crystal  space group  case  theory  remark  result  experiment
B-Nb$_{2}$O$_{5}$  #15  nickel-on-niobium substitution, site fraction 1/8  r²SCAN  -  substitutional energy 10.05 eV  -
beta-MgMoO$_{4}$  -  selenium-on-magnesium substitution (site 1 of 2), site fraction 1/8  GGA-PBEsol  doubtful  calculated maximum gap around the Fermi energy 1.803 eV  undoped MgMoO4 (C2/m): band gap = 4.97 eV (single crystal, optical absorption edge)
thiospinel Sc$_{2}$MnS$_{4}$  -  neutral scandium vacancy, simulation box of 28 atoms  B1WC  not the ground state  calculated maximum gap around the Fermi energy 1.078 eV; calculated electronic gap between occupied and empty levels 0.000 eV; total magnetic moment per cell 17 μB; highest spin moment of any atom 4.339 μB  -
orthorhombic V$_{6}$CrOs$_{3}$Ru$_{2}$  #71  -  GGA-PBEsol  -  polycrystalline longitudinal elastic wave velocity v$_{l}$ 6.178 km s⁻¹; transverse sound velocity v$_{t}$ of the polycrystalline aggregate 3.223 km s⁻¹; Debye temperature (elastic) 456.2 K  -
LuMoO4Cl  P-1  (001) surface, 13.0 Å film  HSE  -  surface energy per unit area 0.26 J/m²  -
tetragonal Hf$_{3}$TiIr$_{2}$Al$_{16}$  #107  -  PBEsol+D3(BJ)-ATM  -  enthalpy of formation -0.48 eV per atom  -
trigonal Hf$_{2}$Zr$_{2}$NbS$_{10}$  #164  neutral interstitial niobium, simulation box of 45 atoms  HSEsol  -  electronic DOS in a window of about ±0.4 eV centered on the Fermi energy 0.302 states/eV per atom  -
rhombohedral Bi  #166  substitutional tin, site fraction 1/32  r²SCAN  doubtful  substitutional energy 0.34 eV  -
orthorhombic Ti$_{3}$Pt$_{2}$Zn  #51  vanadium-on-titanium substitution (next to 4 Pt, 4 Ti and 4 Zn), site fraction 1/12  r²SCAN  doubtful  total magnetic moment per cell 8.787 μB  -
trigonal BaAlAs$_{2}$O$_{8}$  #164  -  HSE  -  enthalpy of formation -1.84 eV per atom  -
Ru5Ir2Ni3  P3m1  Mo substituting for Ru (site 5 of 5), 20% Mo  HSE12  -  electronic DOS in a window of about ±0.4 eV centered on the Fermi energy 0.412 states/eV per atom; DOS spin polarization near E$_{F}$ 0.25 %; total magnetic moment per cell 3.68 μB; highest spin moment of any atom 1.409 μB  -
Ca2AuAg  Fm-3m  -  rMS-RPBEl  -  electronic DOS in a window of about ±0.4 eV centered on the Fermi energy 0.601 states/eV per atom  -
orthorhombic Ti$_{6}$Cu$_{4}$InPb$_{5}$  #38  -  PET-OMat-S (machine-learned potential)  -  mean atomic volume 18.9 Å³ per atom  -
tetragonal MnCo$_{4}$Ge$_{6}$  #121  (001) face, thickness t = 4.3 Å  PBEsol+SOC  -  electronic DOS in a window of about ±0.2 eV centered on the Fermi energy 0.822 states/eV per atom; highest spin moment of any atom 3.979 μB; maximum magnitude of the site-projected orbital moment 0.035 μB  -
orthorhombic SrCaPd$_{2}$Ag$_{2}$  #44  -  HSE  -  transverse sound velocity v$_{t}$ of the polycrystalline aggregate 1.927 km s⁻¹; Debye temperature (elastic) 231.4 K  -
Bi2AsTe  R-3m  (10-10) surface, 3.9 Å film  LDA  -  work function φ 4.68 eV  -